HSE06 run on Ni3AgAu2In6 in R-3, No. 148, +4.5% (0001) biaxial strain, out-of-plane dimension fixed finished: density of states within about 0.4 eV of the Fermi level = 0.388 states/eV per atom, energy relative to the unstrained cell = 41.75 meV/atom, mean in-plane stress, positive in tension = 6.537 GPa
HSE06 run on Rb2MnI4 in I4/mmm, No. 139 finished: volume = 44.3 Å³/atom
r2SCAN+D3(BJ) run on In2Al3P4Sb in R3m, +2% biaxial strain in the (11-20) plane finished: energy relative to the unstrained cell = 8.909 meV/atom, mean in-plane stress, positive in tension = 2.936 GPa
PBEsol run on Zn4S3O in P-43m, No. 215 (remark: doubtful) finished: mean lattice thermal conductivity at 300 K = 21.09 W/(m K), mean lattice thermal conductivity at 300 K with a single isotope of each element = 22.33 W/(m K)
PBEsol run on YInSc2Al2N6 in Cm, No. 8 finished: mean electron effective mass = 0.42 m_e
WC run on AlB2-type TaB2 in P6/mmm finished: volume = 9.1 Å³/atom; vs experiment: volume 8.93 Å³/atom (diffraction)
LDA+U run on cubic perovskite SrFeO3 in Pm-3m, +3% uniaxial strain along [001] finished: net magnetic moment = 0.83 μB/atom; vs experiment: unstrained SrFeO3 (Pm-3m): saturation moment per atom 0.7 μB (in a saturating field, 4 K, pulsed-field magnetization along [111])
HSE06 run on Cu2MgGeTe4 in I-4, No. 82 finished: calculated band gap = 0.83 eV
r²SCAN run on PtRhCu2 in Fm-3m, No. 225 finished: volume = 13.3 Å³/atom
PET-OMAD-S (machine-learned potential) run on L12 Ni3Sn in Pm-3m, No. 221, +0.8% strain applied along the [001] axis (remark: without LO-TO splitting) finished: highest zone-center phonon frequency = 257 cm-1
HSE12s run on CoPt3 in C2/m, +2.4% biaxial strain in the (001) plane finished: net magnetic moment = 0.89 μB/atom; vs experiment: unstrained Co0.25Pt0.75 (Pm-3m): saturation moment per atom 0.7 μB
HISS run on AgAlSTe in I212121 finished: calculated smallest direct gap = 2.521 eV